DFT results

r2SCAN run on Al2Ge2O7 [P-1] finished: mean atomic volume = 9.1 Å3/atom; vs observed: Al2Ge2O7 (C2/c): volume = 11.39 Å³/atom (diffraction)
r²SCAN+rVV10 run on LaYO₂CN₂ [P2/m, no. 10] finished: mean atomic volume = 15.0 Å3/atom
r2SCAN run on TaW3C4 [P63/mmc] finished: mean atomic volume = 10.7 Å3/atom
r2SCAN run on TcAg₂₄Sb₇O₃₁F [P1, no. 1] finished: mean atomic volume = 13.9 Å3/atom
r²SCAN+rVV10 run on HfPd₂La₄Te₈ [I-4, no. 82] finished: mean atomic volume = 30.1 Å3/atom
r2SCAN run on Ru₄TaHfSc₂ [R-3m, no. 166] finished: mean atomic volume = 16.2 Å3/atom
r²SCAN+U run on TiCeO₄ [I4₁/a, no. 88] finished: mean atomic volume = 12.3 Å3/atom
r²SCAN+rVV10 run on SnSO₄ [Pnma, no. 62] finished: mean atomic volume = 13.7 Å3/atom; vs observed: volume = 13.87 Å³/atom (diffraction)
r²SCAN+rVV10 run on CdSb2O6 [P2] finished: mean atomic volume = 12.2 Å3/atom
optB86b-vdW run on MoO₃-II finished: mean atomic volume = 12.8 Å3/atom; vs observed: MoO3 (Pnma): volume = 12.69 Å³/atom (diffraction)
r²SCAN+rVV10 run on LiTiO₅As [P2₁/c, no. 14] finished: mean atomic volume = 11.7 Å3/atom
HSE06 run on In₄LaBa₄KO₁₂ [Cmmm, no. 65] finished: mean atomic volume = 16.6 Å3/atom
r2SCAN run on Na₇Ba₄CaMg₄SiO₃₂P₇ [P1, no. 1] finished: mean atomic volume = 12.2 Å3/atom
r2SCAN run on SnAg₃Ge₄P₆ [I-42m, no. 121] finished: mean atomic volume = 20.7 Å3/atom
r²SCAN+rVV10 run on Mo₇Bi₈Se₁₄S₁₂ [P1, no. 1] finished: mean atomic volume = 24.8 Å3/atom
r2SCAN run on MgCu2-type Al₂Sc finished: mean atomic volume = 18.0 Å3/atom